At the r²SCAN level, SrPuF6 (space group Fm-3m) shows a formation energy of -3.93 eV/atom.
According to DD-r2SCANH with spin-orbit coupling, MgZn3Te4 (space group I-42m) has a calculated band gap of 2.53 eV. When MgZn3Te4 (alloy, F-43m) is measured, the band gap is 2.4 eV (UV-vis-NIR transmittance).
According to r²SCAN, Os3As2P4 (space group Pmn21) has a formation energy of -0.49 eV/atom.
At the PBE level, LiSc2Ir (space group Fm-3m) shows a density of 6.86 g/cm³, an energy above competing phases of -74 meV/atom, a cohesive energy of 4.95 eV/atom and a states at Fermi level of 0.62 per eV per atom.